DFT (PBEsol) run on orthorhombic ordered Ni₂In₀.₅Ga₀.₅Sn [Pmmm, no. 47] finished: average volume per atom = 14.6 Å³/atom
PET-OMat-S (machine-learned potential) run on hexagonal AgTiAl₂ [P6̄m2, no. 187] finished: average volume per atom = 16.6 Å³/atom
PET-MAD-S 1.6 (machine-learned potential) run on monoclinic Hg₂CdTe₃ [C2, no. 5], (001) in-plane biaxial strain of +1.2% finished: average volume per atom = 33.7 Å³/atom
DFT-LDA run on monoclinic CuInCl₄ [C2/m, no. 12] finished: average volume per atom = 21.2 Å³/atom
rev-vdW-DF2 run on rhombohedral BaPb₂C₂O₆F₂ [R3̄m, no. 166], (101̄0) in-plane biaxial strain of -2.25% finished: average volume per atom = 13.6 Å³/atom; vs experiment: unstrained BaPb2C2O6F2 (R-3m): volume = 14.03 Å³/atom (293 K, diffraction)
DFT (PBEsol) run on NaInO2 [R-3m], -1% uniaxial strain along [11-20] finished: average volume per atom = 12.4 Å³/atom
r²SCAN+rVV10 run on hexagonal AsVSe₄ [P6̄m2, no. 187] finished: average volume per atom = 21.8 Å³/atom
GFN1-xTB (tight binding) run on tetragonal Ga₅AlAs₆ [P4̄m2, no. 115], at a pressure of 6 GPa finished: average volume per atom = 21.7 Å³/atom
DFT (PBE) run on trigonal copper indium oxide (CuInO₂) [P3m1, no. 156] finished: average volume per atom = 14.4 Å³/atom; vs experiment: CuInO2 (R-3m): volume = 13.60 Å³/atom (diffraction)
DFT (PBE) run on monoclinic InGaAlN₃ [Cm, no. 8] finished: average volume per atom = 12.7 Å³/atom
GFN1-xTB (tight binding) run on Al8PAs7 [Pm] finished: average volume per atom = 21.6 Å³/atom
MACE-MPA-0 (machine-learned potential) run on trigonal ordered Cd₀.₇₅Zn₀.₂₅S₀.₅Se₀.₅ [P3m1, no. 156] finished: average volume per atom = 26.6 Å³/atom
PET-OMat-S+D3(BJ) (machine-learned potential) run on monoclinic ordered Mg₀.₁₂₅Zn₀.₈₇₅O [Cm, no. 8], uniaxial [100] strain of +2% finished: average volume per atom = 12.2 Å³/atom
MACE-MPA-0 (machine-learned potential) run on cubic LuBiAl₂O₆ [Fm3̄m, no. 225] finished: average volume per atom = 10.5 Å³/atom
SevenNet-l3i5 (machine-learned potential) run on tetragonal LaBiAl₂O₆ [P4/nbm, no. 125] finished: average volume per atom = 11.1 Å³/atom
DFT (PBE) run on orthorhombic ordered Ta₀.₅Nb₀.₅P [Imm2, no. 44] finished: average volume per atom = 15.9 Å³/atom
SCAN run on hexagonal lithium scandium oxide (LiScO₂) [P6̄m2, no. 187] finished: average volume per atom = 11.3 Å³/atom
DFT (PBEsol) run on trigonal ordered Mg₀.₂₅Cd₀.₅Zn₀.₂₅O [P3m1, no. 156], (0001) in-plane biaxial strain of -3% finished: average volume per atom = 13.5 Å³/atom
PET-MAD-S 1.6 (machine-learned potential) run on hexagonal Nb₃Te₄ [P6₃/m, no. 176] finished: average volume per atom = 26.5 Å³/atom; vs experiment: volume = 25.69 Å³/atom (diffraction)
DFT-LDA run on AlTiGeN [P-6m2], at 6 GPa finished: average volume per atom = 14.0 Å³/atom
rVV10 run on hexagonal SnMoS₄ [P6̄m2, no. 187] finished: average volume per atom = 20.7 Å³/atom
DFT (PBE) run on bcc columbium, at a pressure of 4 GPa finished: average volume per atom = 17.7 Å³/atom; vs experiment: Nb (Im-3m) at ambient pressure: volume = 17.98 Å³/atom (diffraction)
rSCAN run on monoclinic ScGaAl₂O₆ [Cm, no. 8] finished: average volume per atom = 10.6 Å³/atom
GFN1-xTB (tight binding) run on trigonal NbMoS₂Se₂ [P3m1, no. 156] finished: average volume per atom = 17.6 Å³/atom